DFT results

1. CsLuSe2 [P-3m1]: MS0 calculated E_g^dir 2.524 eV
2. TaNbCu2Si4 [P4mm]: DFT (PBEsol) heat of formation -0.5 eV per atom
3. MnReGa2Si2 [Imma]: HISS alloy formation enthalpy from the P4/nmm parent compounds ReGaSi and MnGaSi 4.104 meV per atom
4. NiIn2 [I4/mcm]: optB86b-vdW cell volume per atom 19 Å3/atom
5. RuGe [R-3m]: r2SCAN+SOC cell volume per atom 16 Å3/atom
6. Mg5STe4 [R3m]: HLE17 electron band mass 0.32 m₀
7. Ti3WRu4 [Pmmm]: PET-MAD-S 1.6 (machine-learned potential) heat of formation -0.6 eV per atom
8. MgGeZn2O4 [Pmm2], on the lattice of MgSnZn2O4: r2SCAN+rVV10 (remark: without LO-TO splitting) maximum zone-center phonon frequency (no LO-TO splitting) 590 cm-1
9. In3AlAs4 [Pmm2]: r2SCAN meta-GGA (remark: without LO-TO splitting) maximum zone-center phonon frequency (no LO-TO splitting) 344 cm-1
10. Sn2GeSi [P3m1]: DFT-LDA (remark: without LO-TO splitting) maximum zone-center phonon frequency (no LO-TO splitting) 435 cm-1
11. Ba3Ti2S6 [I4/mmm], +1% biaxial strain in the (001) plane: MACE-MPA-0 (machine-learned potential) elastic strain energy 1.517 meV per atom, average in-plane stress (tensile positive) 0.915 GPa
12. FeC2N2SeS [Cm]: rVV10 (remark: not the ground state) wavenumber of the lowest-lying optical phonon at the Brillouin zone centre (negative if imaginary) 85.83 cm-1
13. delafossite AgAlO2 [R-3m], at 3 GPa: HSE06 hybrid DFT calculated E_gap 2.9 eV; vs lab value: AgAlO2 (3-layer polytype, R-3m) at ambient pressure: band gap = 3.2 eV (powder, diffuse reflectance)
14. CsRbY2Se4 [P-6m2]: PET-OMAD-S (machine-learned potential) wavenumber of the lowest-lying optical phonon at the Brillouin zone centre (negative if imaginary) 36.22 cm-1, mean phonon thermal conductivity κ_ph at a temperature of 300 K 2.554 W/(m·K), lattice thermal conductivity perpendicular to the c axis at 300 K 3.126 W/(m·K), lattice thermal conductivity parallel to c (300 K) 1.408 W/(m·K), mean κ_lat of the monoisotopic crystal at T = 300 K 2.571 W/(m·K)
15. zinc-blende ZnSe, +3% uniaxial strain along [111], other dimensions held: GAM elastic strain energy 5.636 meV per atom, σ (uniaxial, tension positive) 2.531 GPa
16. Sn5SeTe4 [C2/m]: HSE06 hybrid DFT heat of formation -0.3 eV per atom
17. Ga4BP5 [R3m]: r2SCAN meta-GGA (remark: without LO-TO splitting) maximum zone-center phonon frequency (no LO-TO splitting) 724 cm-1
18. BaCa4Cd [P4/mmm], +3% biaxial strain in the (001) plane, other dimensions held: PET-OMAD-S (machine-learned potential) (remark: without LO-TO splitting) maximum zone-center phonon frequency (no LO-TO splitting) 156 cm-1
19. K3RbPd2O4 [Cm]: SevenNet-l3i5+D3(BJ) (machine-learned potential) heat of formation -1.1 eV per atom
20. TePI [P3m1]: LDA (VWN) (remark: doubtful) electron band mass 0.32 m₀
21. Rb2SeF4Br2 [I4/mmm]: SevenNet-l3i5 (machine-learned potential) heat of formation -1.9 eV per atom
22. AlSH [P-6m2]: TM heat of formation -0.2 eV per atom
23. half-Heusler TiRhBi: r2SCAN meta-GGA wavenumber of the lowest-lying optical phonon at the Brillouin zone centre (negative if imaginary) 179.1 cm-1, mean phonon thermal conductivity κ_ph at a temperature of 300 K 12.62 W/(m·K), mean κ_lat of the monoisotopic crystal at T = 300 K 12.78 W/(m·K)
24. AuAl [P2_13]: HSE12s+SOC wavenumber of the lowest-lying optical phonon at the Brillouin zone centre (negative if imaginary) 40.53 cm-1